First-principles data

Q: What does DFT (r2SCAN) give for cubic Ga2 Li1 [F-43m]?
A: The magnetic moment per atom is 0.0 μB per atom.

Task: estimate the optB86b-vdW result for AuSiP [P-6m2].
Answer: volumetric mass density 6.98 g/cm3

Task: estimate the time-dependent LDA result for tetragonal Al1 Os2 Si1 [P4/mmm].
Answer: main peak position of the TDDFT energy-loss function 25.0 eV

Task: estimate the r2SCAN+rVV10 result for PbS3 [P-421m].
Answer: lowest optical phonon frequency -65 cm-1 and maximum zone-center phonon frequency with LO-TO splitting 455 cm-1

Q: What does hybrid DFT (HSE06) give for orthorhombic Cu3 In7 S16 Sn2 [Pmm2]?
A: The calculated band gap Eg is 1.1 eV.

Q: What does a learned potential, harmonic, on a structure that the potential relaxed and DFT didn't give for triclinic Bi1 Cl1 I2 O6 [P-1]?
A: The lowest Γ-point optical phonon frequency from a machine-learned potential (negative if imaginary) is 30 cm-1, the MLIP highest zone-center phonon frequency without the non-analytical correction is 815 cm-1, the lowest cell-doubling zone-boundary phonon frequency (MLIP, imaginary modes shown as negative) is -22 cm-1, the wavenumber of the largest imaginary mode from a machine-learned force field (written as negative, 0 if absent) is -22 cm-1 and the maximum phonon frequency (machine-learning potential) is 832 cm-1.

Q: What does r2SCANh give for Ba2SrBiP [P-6m2]?
A: The heat of formation is -1.1 eV atom⁻¹.

Q: What does r2SCAN+rVV10 give for tetragonal Ni1 S4 Si1 Tl2 [I4/mcm]?
A: The magnetic moment per atom is 0.0 μB per atom.

Task: estimate the anisotropic Eliashberg theory in r2SCAN result for orthorhombic ordered IrGe0.5Si0.5 [Pmc2_1].
Answer: Tc (anisotropic Eliashberg, r2SCAN) 7.7 K

Task: estimate the hybrid DFT (HSE06) result for trigonal As2 Mg2 Sr1 [P-3m1].
Answer: calculated min. direct gap 2.38 eV

Task: estimate the r2SCAN, of the electrons alone, at long wavelengths result for tetragonal Cl3 O1 Ta1 [P4_2/mnm].
Answer: RI 1.879 and birefringence 0.222

Q: What does DFT (r2SCAN) give for RbBiTi2O6 [R3m]?
A: The heat of formation is -2.6 eV atom⁻¹.

Q: What does DFT (r2SCAN) give for rhombohedral B2 N1 S1 Sc3 [R3m]?
A: The heat of formation is -1.6 eV atom⁻¹.

Task: estimate the PBEsol, harmonic result for tetragonal Au2 Be1 [I4/mmm] (element: Au).
Answer: softest optical mode frequency at q = 0 in GGA-PBEsol (negative if unstable) 58 cm-1, ω_max(Γ) (PBEsol, no NAC) 359 cm-1, minimum phonon wavenumber over wave vectors that double the unit cell (DFT-PBEsol, negative when imaginary) 44 cm-1, most negative phonon frequency (PBEsol, 0 if no imaginary modes) 0 cm-1, maximum phonon frequency (PBEsol) 373 cm-1 and average phonon frequency (PBEsol) 169 cm-1

Task: estimate the AMSET (r2SCAN's bands fitted to HSE06's, with spin-orbit coupling) result for trigonal Bi2 S3 [P-3m1] (temperature: 300, bands: hse06, carriers: electrons, doping: 19).
Answer: AMSET-calculated electron mobility μe at 300 K 86 cm2/V·s, electron drift mobility along the second-best axis at T = 300 K from AMSET 126 cm2/V·s, ratio of POP to total scattering rate for electrons in the pristine crystal at T = 300 K 95 %, intrinsic electron–polar-phonon scattering rate at 300 K 64.2 per ps, σ (AMSET, ne = 10¹⁹ cm⁻³, T = 300 K) 194 S/cm and AMSET-predicted Seebeck coefficient α at 300 K for 10¹⁹ cm⁻³ electron doping -198 μV K⁻¹
Measurements on Bi2 S3 (orthorhombic, Pnma) find an electron mobility of 200 cm²/(V s).

Q: What does DFT (r2SCAN) give for rhombohedral Li1 O3 Sb1 [R3c]?
A: The mean atomic volume is 10 Å³/atom.
When Li1 O3 Sb1 (Pnna) is measured, the volume is 10.78 Å³/atom (diffraction).

Q: What does DFT (r2SCAN) give for tetragonal Au1 Pt1 Sc2 [P4/mmm]?
A: The heat of formation is -1.1 eV atom⁻¹.

Task: estimate the r2SCAN+rVV10 result for rhombohedral H1 P2 W1 [R-3m].
Answer: heat of formation -0.3 eV atom⁻¹

Task: estimate the r2SCAN+rVV10 result for hexagonal As5 Nd3 Ti1 [P6_3/mcm].
Answer: heat of formation -1.4 eV atom⁻¹

Task: estimate the DFT (r2SCAN) result for hexagonal Re1 Sb2 Zr6 [P-62m].
Answer: calculated band gap Eg 0.0 eV

Q: What does DFT (r2SCAN) give for BaZnSn3 [I4mm]?
A: The r2SCAN resistivity of a square wire of width 8 nm at 300 K is 25.3 μΩ·cm.

Q: What does DFT (r2SCAN) give for monoclinic As1 Cs8 F21 Hf4 [C2/m]?
A: The calculated min. direct gap is 2.35 eV.

Task: estimate the DFT (r2SCAN) result for tetragonal F5 Lu1 Zn1 [I-4].
Answer: mean atomic volume 16 Å³/atom

Task: estimate the DFT (r2SCAN) result for pyrochlore Nd2Hf2O7.
Answer: mean atomic volume 14 Å³/atom